HfSiC2 (P-4m2), +1.5% biaxial strain in the (001) plane by r²SCAN (remark: doubtful: the gap is so narrow that the bands may be crossed or inverted) => theoretical band gap 0.05 eV
α-B by GW (G₀W₀@PBE) => theoretical band gap 1.89 eV [expt.: B (β-rhombohedral, R-3m): band gap = 1.45 eV (indirect interband, 10B enriched, extrapolated to 0 K)]
zinc-blende CdSe (F-43m) by WC => theoretical band gap 0.40 eV [expt.: band gap = 1.7 eV (zincblende, 300 K)]
trigonal Y2O2S (P-3m1), in the unit cell of La2O2S by GW (G₀W₀@PBE) => theoretical band gap 3.97 eV [expt.: unstrained Y2O2S (P-3m1): band gap = 4.7 eV]
trigonal GeSi3 (P3m1) by PBEsol0 => theoretical band gap 1.53 eV
tetragonal indium aluminum phosphide (In2AlP3) (I-4m2) by HSE06@PBE => theoretical band gap 2.08 eV
tetragonal indium aluminum antimonide (In2AlSb3) (I-4m2) by GW (G₀W₀@PBEsol) => theoretical band gap 0.77 eV
Be2C (Fm-3m), -0.8% uniaxial strain along [111] by rSCAN => theoretical band gap 1.52 eV
cubic BAs, ε_biax = -1.2% in the (110) plane by GW (G₀W₀@PBE) => theoretical band gap 1.61 eV [expt.: unstrained BAs (cubic (zinc blende), F-43m): band gap = 1.82 eV (single crystal, 300 K, UV-visible absorption)]
rock-salt LiF by HSE06@PBE => theoretical band gap 11.36 eV [expt.: band gap = 13.6 eV (direct, at zone centre)]
rhombohedral potassium lanthanum sulfide (KLaS2) (R-3m) by GW (G₀W₀@PBEsol) => theoretical band gap 4.02 eV [expt.: KLaS2 (R-3m): optical gap = 3.82 eV (at room temperature, from the photoluminescence excitation spectrum, on a lightly Eu-doped single crystal)]
rhombohedral ZnSiN2 (R-3m), uniaxial [1-100] strain of +3%, laterally clamped by PBE+D3 => theoretical band gap 2.00 eV
K4ZnAs2 (R-3m), +2% biaxial strain in the (0001) plane, other dimensions held by GGA-PBEsol => theoretical band gap 0.68 eV
PbS (Fm-3m), on the lattice of PbSe by GW (G₀W₀@PBE) => theoretical band gap 0.97 eV [expt.: unstrained PbS (Fm-3m): band gap = 0.41 eV (bulk)]
B2 ScCu (Pm-3m) by rSCAN => theoretical band gap 0.00 eV [expt.: band gap = 0 eV (CsCl type, a metal, no gap)]
L12 TaIr3 by GGA-PBEsol => theoretical band gap 0.00 eV
tetragonal yttrium scandium indium nitride (Y2ScInN4) (P4mm) by HSEsol => theoretical band gap 1.39 eV
fcc Al, ε_biax = -0.8% in the (111) plane by r²SCAN => theoretical band gap 0.00 eV [expt.: unstrained Al (Fm-3m): band gap = 0 eV (a metal, no gap)]
Ti2CS (P63/mmc), +2% biaxial strain in the (0001) plane, other dimensions held by PW91 => theoretical band gap 0.00 eV [expt.: unstrained Ti2CS (MAX phase, P63/mmc): band gap = 0 eV (a metal, no gap)]
trigonal GaBP2 (P3m1) by HSE06@PBE => theoretical band gap 1.02 eV
rhombohedral scandium indium nitride (ScInN2) (R3m) by r2SCAN+rVV10 => theoretical band gap 1.58 eV
LaB6 (Pm-3m), -2.4% biaxial strain in the (001) plane, other dimensions held by GGA-PBEsol => theoretical band gap 0.00 eV
ScInAlN3 (P3m1) by GW (G₀W₀@PBE) => theoretical band gap 2.83 eV
zinc-blende GaP by PBE0@PBE => theoretical band gap 2.90 eV [expt.: band gap = 2.24 eV (300 K)]
SrAl2Ge2 (P-3m1), on the lattice of CaAl2Ge2 by r²SCAN => theoretical band gap 0.00 eV
hexagonal hafnium zirconium nitride (HfZr3N4) (P-6m2) by LDA => theoretical band gap 0.00 eV
rhombohedral gallium aluminum nitride (GaAlN2) (R-3m) by revPBE => theoretical band gap 2.46 eV
rhombohedral In2PSb (R3m), in the unit cell of In2PAs by GGA-PBE => theoretical band gap 0.00 eV
α-GeTe (R3m), at 2 GPa by PW91 => theoretical band gap 0.44 eV [expt.: GeTe (R3m) at ambient pressure: optical gap = 0.8 eV (crystalline, approximate absorption edge, probably Burstein-shifted above the true gap)]
fluorite-type AuIn2, uniaxial [110] strain of +2%, laterally clamped by GGA-PBE => theoretical band gap 0.00 eV [expt.: unstrained AuIn2 (Fm-3m): band gap = 0 eV (a metal, no gap)]
trigonal scandium gallium nitride (ScGaN2) (P3m1) by rev-vdW-DF2 => theoretical band gap 1.96 eV
tetragonal Si2GeC (P-4m2) by SCAN => theoretical band gap 0.00 eV